Stillinger-Weber (force field) predicts that Cd₃SeTe₄Zn₂ (space group Cm, monoclinic) (under 6 GPa) has an average volume per atom of 27.4 Å³/atom.
DFT (r2SCAN) predicts that GaRh₂W (space group I4/mmm, tetragonal) has an average volume per atom of 14.3 Å³/atom.
MACE-MPA-0 (machine-learned potential) predicts that CuMg₇O₈ (space group R3̄m, rhombohedral) has an average volume per atom of 9.7 Å³/atom.
PET-MAD-S 1.6 (machine-learned potential) predicts that AlPd₂ (space group I4/mcm, tetragonal) has an average volume per atom of 14.8 Å³/atom.
DFT-PBEsol predicts that NbO₄V (space group Cmmm, orthorhombic) has an average volume per atom of 10.8 Å³/atom.
PET-OMat-S (machine-learned potential) predicts that SeV (space group P6₃/mmc, hexagonal) (remark: not the ground state) has an average volume per atom of 17.9 Å³/atom. When it is measured, the volume is 16.59 Å³/atom (diffraction).
r2SCAN+rVV10 gives Fr₂H₄Ni (space group I4/mmm, tetragonal) (under 1.5 GPa) an average volume per atom of 21.4 Å³/atom.
DFT (r2SCAN) predicts that IrCr2SbO8 (space group Cmmm) (-0.75% uniaxial strain along [001]) (remark: doubtful) has an average volume per atom of 10.5 Å³/atom.